Calculated properties

[PBE+D2] CoCu2 [P-3m1, No. 164]: computed bandgap = 0.00 eV
[GGA-PBE] RuIrSi4 [R-3m, No. 166], under biaxial strain of +1% in the (0001) plane: computed bandgap = 0.00 eV
[PBE+D3(BJ)] gamma-CuI, starting from a monoclinic Pc cell: computed bandgap = 1.27 eV; vs measured: band gap 3.0 eV (approximate)
[GW (G0W0 from PBE)] fluorite CdF2, uniaxially strained by -3% along [110]: computed bandgap = 5.44 eV; vs measured: unstrained CdF2 (Fm-3m): band gap 8.0 eV (approximate value)
[HSE] HgCdSeTe [Pmm2, No. 25], fixed HgZnSeTe cell: computed bandgap = 0.70 eV
[DFT-LDA] CdSe [P63mc, No. 186], fixed CdS cell: computed bandgap = 0.72 eV; vs measured: unstrained CdSe (P63mc): band gap 1.7 eV (300 K)
[GGA-PBEsol] ordered Hg0.5Zn0.5Te [P-4m2, No. 115], under biaxial strain of -1.5% in the (110) plane: computed bandgap = 0.00 eV
[GW (G0W0 from PBE)] ordered AlP0.5As0.5 [R3m, No. 160]: computed bandgap = 2.08 eV
[PBE0] YGaO3 [R-3, No. 148], R-3 chemical order, 71% hetero-pairs: computed bandgap = 6.48 eV
[HSE] rutile SnO2 [P42/mnm, No. 136]: computed bandgap = 2.65 eV; vs measured: band gap 3.8 eV (rutile, powder, UV-vis-NIR diffuse reflectance)
[rev-vdW-DF2] AgCuAl2 [P2/m], +2.4% biaxial strain in the (001) plane: computed bandgap = 0.00 eV
[LDA (VWN)] MoSSe [P-6m2, No. 187], P-6m2 chemical order, 30% hetero-pairs: computed bandgap = 0.65 eV; vs measured: MoSSe (P3m1): optical gap 1.68 eV (film, 1 layer, photoluminescence)